Calculated properties

With MACE-MPA-0 (machine-learned potential), we obtain for Cu₂NiSn intermetallic (Pmn2₁) a ΔE_f of -0.06 eV per atom. When Cu2NiSn (alloy, Fm-3m) is measured, the formation enthalpy is -56.39 kJ/mol (298 K, tin solution drop calorimetry).
Calculations on the titanium molybdenum nitride TiMoN (Imma) with PBEsol yield a unit-cell parameter a of 4.139 Å, a b of 4.255 Å, a c-axis lattice parameter of 8.031 Å, a ρ of 7.410 g/cm³, a mean nearest-neighbor separation of 2.022 Å and a separation of the closest pair of atoms of 1.988 Å.
With PBEsol, we obtain for the (010) facet of aluminum gallium phosphide Al₃GaP₄ (Cm) (9.6 Å thick layer) a calculated smallest direct gap of 1.833 eV.
Calculations on an As substitutional on S (site 2 of 2) in Cd₄S₃Se (R-3m) (1 out of 12) with PBEsol yield a substitutional energy of 1.93 eV.
Calculations on the (10-10) surface of delta-AuSn (P63/mmc) (3.8 Å film) with PBE yield a WF of 4.30 eV.
Calculations on a neutral Cr self-interstitial in chromium fluoride CrF₃ (R-3c) (32 atoms/cell) with BLYP yield a M_tot per cell of 30 Bohr magnetons and a maximum atom-resolved spin moment of 3.688 Bohr magnetons.
Calculations on Al₃AsSb₂ (P3m1) with MACE-MPA-0 (machine-learned potential) yield a ΔE_f of -0.24 eV per atom.
Calculations on Na₅LiCl₄Br₂ (C2) with LDA yield an effective mass of electrons of 0.35 m₀.
Calculations on the magnesium hafnium oxide MgHf₂O₅ (Cmcm) with MACE-MPA-0 (machine-learned potential) yield an incompressibility of 133 GPa.
Calculations on a nanosheet of sodium titanium tungsten oxide NaTiWO₄ (P3m1) (2-layer stack) with optB86b-vdW yield an average DOS within approximately ±0.2 eV of the Fermi level of 0.439 states/eV per atom, a near-E_F spin polarization of 40.38 % and a maximum atom-resolved spin moment of 0.567 Bohr magnetons.
Calculations on the (100) facet of cobalt boride CoB (Pnma) (12.7 Å thick layer) with PBEsol yield a surface energy of 3.53 J/m2.
With PBE, we obtain for the (10-10) facet of hafnium zirconium nitride HfZr₂N₃ (P-3m1) (8.3 Å thick layer) a WF of 3.79 eV.